DFT results

When triclinic Co(SO$_4$)F (P-1) is calculated with r2SCAN+rVV10, the incompressibility is 56 GPa.
We ran PBEsol on tetragonal La$_8$Ge$_5$Te (I-4) and found that its incompressibility is 56 GPa.
We ran r2SCAN+rVV10 on SrRhBi2 (Immm) and found that its incompressibility is 67 GPa.
When monoclinic Zr$_2$FeNi$_6$ (C2/m) is calculated with r²SCAN, the incompressibility is 184 GPa.
When cubic NaSr$_3$ (Pm-3m) is calculated with r²SCAN, the incompressibility is 11 GPa.
We ran r2SCAN+U on triclinic Hf$_2$MoO$_6$ (P-1) and found that its incompressibility is 239 GPa.
When ZnSiO$_3$ ilmenite is calculated with r²SCAN, the incompressibility is 215 GPa. Measurements on it find a bulk modulus of 216 GPa (powder, static compression to 12 GPa).
We ran r²SCAN on tetragonal WSi (P4/nmm) and found that its incompressibility is 257 GPa.
We ran r²SCAN on trigonal MnFeGa (P3m1) and found that its incompressibility is 139 GPa.
We ran r²SCAN on Ho3PS2 (Immm) and found that its incompressibility is 101 GPa.
When rhombohedral Bi$_3$InTe$_6$ (R3m) is calculated with r2SCAN+rVV10, the incompressibility is 30 GPa.
When orthorhombic WMo$_2$NiB$_3$ (Cmcm) is calculated with r²SCAN, the incompressibility is 329 GPa.
When tetragonal MgGaCrO$_4$ (P4$_1$22) is calculated with r2SCAN+U, the incompressibility is 199 GPa.
We ran r²SCAN on tetragonal FeIrO$_4$ (I4$_1$md) and found that its incompressibility is 223 GPa.
When Sc2NiGaSi5 (Amm2) is calculated with r²SCAN, the incompressibility is 103 GPa.
When orthorhombic Mg$_3$CdO$_4$ (Pmn2$_1$) is calculated with r2SCAN+rVV10, the incompressibility is 122 GPa.
We ran r²SCAN on Ba4Nb3O10 (I4/mmm) and found that its incompressibility is 149 GPa.
We ran r²SCAN on tetragonal LaRu$_2$Al$_2$B (P4/mmm) and found that its incompressibility is 139 GPa.
We ran r²SCAN on monoclinic MnCo$_2$Ni$_8$ (C2/m) and found that its incompressibility is 206 GPa.
When orthorhombic TaV$_2$C (Cmcm) is calculated with r²SCAN, the incompressibility is 222 GPa.
We ran r²SCAN on tetragonal Hg$_2$SnSiAs$_4$ (I-4) and found that its incompressibility is 60 GPa.
When rhombohedral BiMg$_2$FeO$_6$ (R3) is calculated with r²SCAN, the incompressibility is 160 GPa.
We ran r2SCAN+rVV10 on Ag2ZnSiS4 (I-4) and found that its incompressibility is 72 GPa.
We ran r²SCAN on orthorhombic Ca$_2$Ni$_7$P$_4$ (Pmn2$_1$) and found that its incompressibility is 140 GPa.
When tetragonal BeCdSi$_2$P$_4$ (I-4) is calculated with r2SCAN+rVV10, the incompressibility is 92 GPa.
We ran r²SCAN on C15 ZrW$_2$ and found that its incompressibility is 222 GPa.
When Fe2NiAl (F-43m) is calculated with r²SCAN, the incompressibility is 181 GPa.
We ran r2SCAN+rVV10 on Pd2SeS (P42) and found that its incompressibility is 118 GPa.
We ran r²SCAN on tetragonal Ca$_4$CdIn$_3$ (I4/mmm) and found that its incompressibility is 37 GPa.
We ran r²SCAN on Ti8O13 (R-3) and found that its incompressibility is 179 GPa.
We ran r²SCAN on orthorhombic Y$_3$VO$_6$ (Cmc2$_1$) and found that its incompressibility is 145 GPa.
When orthorhombic Nd$_3$AuO (Cmcm) is calculated with r²SCAN, the incompressibility is 75 GPa.